Calculated properties

According to r2SCAN+rVV10, PdCo in R-3m, No. 166 has a density of states within about 0.2 eV of the Fermi level of 1.089 states/eV per atom, a mean Fermi velocity of 3.641 10⁵ m/s, a spin polarisation near the Fermi level of -75.59 % and a largest spin moment on one atom of 2.115 μB. As measured, Co0.5Pd0.5 (alloy, Fm-3m) has an ordered moment of 1.97 μB (for Co, magnetic diffuse neutron scattering).
At the PBEsol level, praseodymium in P63/mmc, No. 194 shows a density of states within about 0.2 eV of the Fermi level of 6.059 states/eV per atom, a mean Fermi velocity of 1.110 10⁵ m/s, a spin polarisation near the Fermi level of 70.99 % and a largest spin moment on one atom of 1.755 μB. As measured, Pr (α-dcph, P63/mmc) has an ordered moment of 0.36 μB (for Pr).